Calculated properties

BEEF-vdW predicts that VGeS4 (space group I41md) has a heat of formation of -0.41 eV per atom.
DFT (r2SCAN) gives LiBa2CuAs2 (space group P-6m2) a calculated bandgap energy of 0.66 eV.
PET-OMat-S (machine-learned potential) predicts that Ir<sub>6</sub>Cd<sub>3</sub>Al<sub>2</sub>Ga (space group Cmmm) has a mean atomic volume of 15.5 Å³ per atom.
hybrid DFT (HSE06) predicts that AlZr (space group P4/nmm) (remark: doubtful: it includes the strain energy of another functional's geometry) has a heat of formation of -0.24 eV per atom. In experiments on AlZr (Cmcm), the formation enthalpy is -85 kJ/mol.
hybrid DFT (HSE06) gives BeCdGeO<sub>4</sub> (space group I-4) a CBM effective mass of 0.35 m_e.
DFT (PBEsol) predicts that CdInGaTe<sub>4</sub> (space group I-4) has a K<sub>0</sub> of 29 GPa.
r²SCAN+D3(BJ) gives WSe<sub>2</sub> (space group P6<sub>3</sub>mc) a min. optical phonon freq. at Γ (imag. as negative) of 10.86 cm⁻¹, a direction-averaged lattice contribution to the thermal conductivity at 300 K of 36.07 W/m-K, a lattice thermal conductivity perpendicular to the c axis at 300 K of 53.43 W/m-K and a mean phonon thermal conductivity κ<sub>ph</sub> at 300 K, excluding phonon-isotope scattering of 38.85 W/m-K. Measurements on WSe2 (P63/mmc) find a thermal conductivity of 2.45 W/(m K) (along c, 295 K, time-domain thermoreflectance). Measurements on WSe2 (phase not stated) find a thermal conductivity of 40 W/(m K) (in the basal plane, 298 K, two-dimensional sample).
DFT (PBEsol) predicts that Mg<sub>2</sub>Pd (space group P-3m1) has a min. optical phonon freq. at Γ (imag. as negative) of 59.04 cm⁻¹.
rVV10 gives InSbSe<sub>3</sub> (space group Cmc2<sub>1</sub>) a mean atomic volume of 27.9 Å³ per atom.
r²SCAN+SOC predicts that Hf<sub>2</sub>ZrGa<sub>3</sub> (space group Cmmm) (biaxially strained by +2.25% in the (001) plane, cell otherwise fixed) has a D(E) averaged from about 0.2 eV below to about 0.2 eV above E<sub>F</sub> of 0.636 states/eV per atom, a ΔE vs. the undeformed cell of 14.66 meV/atom and a ⟨σ<sub>∥</sub>⟩ (tension positive) of 5.460 GPa.
DFT (PBEsol) gives Ba<sub>4</sub>SeS<sub>3</sub>I<sub>4</sub> (space group C2) a heat of formation of -1.73 eV per atom.
PET-OMat-S (machine-learned potential) predicts that Al2In (space group C2/m) has a heat of formation of 0.15 eV per atom.